Computed values

With PBEsol, we obtain for orthorhombic AlIn4P4Sb in Imm2 (+3% equibiaxial strain in (001)) a volume of 26.5 A^3/atom.
With r2SCAN, we obtain for orthorhombic MgP2 in Cmce a heat of formation of -0.47 eV per atom.
With r²SCANh, we obtain for triclinic As2In5P2Sb in P1 (P1 ordered phase, 56% dissimilar pairs) (remark: doubtful: it includes the strain energy of another functional's geometry) a ΔE relative to the P1 ordered structure (67% unlike pairs) of 1.537 meV/atom.
With PBEsol, we obtain for monoclinic CaFeOTe in P2_1/m (-1% equibiaxial strain in (001)) a largest single-site spin moment (m_max) of 3.103 μB, a strain-induced change in total energy of 1.830 meV/atom and a mean biaxial stress (tension positive) of -1.429 GPa.
With rVV10, we obtain for triclinic C18H14O2Se2 in P-1 (-1.5% equibiaxial strain in (001)) a mh* (harmonic average over directions) of 1.391 m0, a strain-induced change in total energy of 0.313 meV/atom and a mean biaxial stress (tension positive) of -0.325 GPa.
With LDA, we obtain for Ti2NiSi2 in P4/mbm (on the lattice of Ti2IrSi2) an electronic density of states near the Fermi level (within about 0.2 eV) of 0.585 states/eV per atom.
Calculations on Sr4In3Al in Pmm2 (+2.4% shear strain between [100] and [001]) with MACE-MPA-0 (machine-learned potential) yield a strain-induced change in total energy of 0.637 meV/atom and a shear stress σs of 0.245 GPa.
Calculations on orthorhombic AlCoRh in Fmmm with PBEsol yield a net magnetic moment μ of 0.59 Bohr magnetons per atom.
With MVS, we obtain for tetragonal Ag3BiSe4 in I-42m (+2.4% equibiaxial strain in (001)) an electronic density of states near the Fermi level (within about 0.2 eV) of 0.462 states/eV per atom.
With HSE06, we obtain for monoclinic gadolinium oxide in C2/m a net magnetic moment μ of 2.80 Bohr magnetons per atom.
With r2SCAN, we obtain for rhombohedral Be2Cd3Se3Te2 in R3m an electron effective mass m* of 0.14 m0.
With LDA (VWN), we obtain for L12 Fe3Ga (uniaxial strain ∥ [111]: +0.75%) an electronic density of states near the Fermi level (within about 0.2 eV) of 0.634 states/eV per atom, a ⟨vF⟩ of 2.557 10⁵ m/s, a spin polarization ratio near the Fermi energy of 1.85 % and a largest single-site spin moment (m_max) of 2.274 μB. Experimentally, unstrained Fe3Ga (Fm-3m) has an ordered moment of 2.5 μB (for Fe).
With PBEsol, we obtain for MgLa2FeO6 in C2/m a net magnetic moment μ of 0.20 Bohr magnetons per atom.
With B3LYP, we obtain for tetragonal Al4CN2Se in I-42m a volume of 13.3 A^3/atom.
With PBEsol, we obtain for tetragonal CrFe5Zn2 in I4/mmm (remark: doubtful) a lowest q = 0 optical phonon frequency ν_opt (minus sign if imaginary) of 151.5 1/cm.
Calculations on trigonal SeTeV6 in P-3 with r2SCAN yield a volume of 13.8 A^3/atom.
With PET-MAD-S 1.6 (machine-learned potential), we obtain for tetragonal LiPdPt4Sb in P4/mmm (remark: without LO-TO splitting) a highest Γ-point phonon frequency of 373 1/cm.
With r2SCAN, we obtain for Sr2Mg2SiGa in P21/m a volume of 26.8 A^3/atom.
Calculations on cubic Cd3MgTe4 in Pm-3m with rMS-RPBEl yield a heat of formation of -0.40 eV per atom.
Calculations on monoclinic Mg2MnO6W in P2_1/c (FM spin arrangement) with r2SCAN yield a largest single-site spin moment (m_max) of 4.427 μB.
Calculations on cubic C2N4Si in Pn-3m (+1% equibiaxial strain in (001)) with PBEsol+D3(BJ) yield a strain-induced change in total energy of -0.097 meV/atom and a mean biaxial stress (tension positive) of -0.107 GPa.
With r2SCAN, we obtain for rhombohedral Al3B4N7 in R3m (uniaxial ε_[11-20] = +1%, ε⊥ = 0) (remark: doubtful) an electron effective mass m* of 0.42 m0.
Calculations on GaB4As3PSb in P1 (at 6 GPa) with HSE06 yield an a-axis length of 4.938 Å, a unit cell dimension b of 5.994 Å, a unit cell dimension c of 6.008 Å, a mass per unit volume of 5.495 g/cm³, an average distance from each atom to its closest neighbor of 2.053 Å and a d_min(B–first shell) of 1.951 Å.
With HSE06, we obtain for tetragonal Nb2Ni in P4/nmm an electronic density of states near the Fermi level (within about 0.2 eV) of 0.720 states/eV per atom.
With HSE06, we obtain for tetragonal MgS2Sn in I-42d a mass per unit volume of 3.096 g/cm³, an average distance from each atom to its closest neighbor of 2.549 Å, an a-axis length of 6.221 Å, a unit cell dimension c of 11.48 Å and an average distance from the Sn site to its 4 nearest neighbors of 2.814 Å.
With PBEsol, we obtain for orthorhombic CsNbO4Rb2 in Aem2 a relative energy vs. I-42m ordering of 13.10 meV/atom.
Calculations on cubic Pd3Sn in Fm-3m with HSEsol yield a volume of 15.6 A^3/atom. When Pd3Sn (Pm-3m) is measured, the volume is 15.61 Å³/atom (diffraction).
Calculations on trigonal MgPb5Se3Te3 in P3m1 with MACE-MPA-0 (machine-learned potential) yield an elastic stiffness constant C44 of 29.21 GPa, a ν_VRH of 0.294, a longitudinal wave velocity of the polycrystalline aggregate of 3.025 km s⁻¹, a shear sound speed (polycrystalline) of 1.634 km s⁻¹ and a θD from elastic constants of 172.4 K.
With r2SCAN, we obtain for tetragonal magnesium germanium phosphide in I-42d a volume of 22.0 A^3/atom.
With r2SCAN, we obtain for orthorhombic Fe3PdSc4 in Cmmm a volume of 17.2 A^3/atom.
Calculations on triclinic C12H36Cl12O6S6Tc3 in P-1 (under 3 GPa pressure) with rVV10 (remark: doubtful) yield an electron effective mass m* of 4.77 m0.
Calculations on tetragonal Al4FeIr2 in P4/mmm with WC yield an electronic density of states near the Fermi level (within about 0.4 eV) of 0.357 states/eV per atom.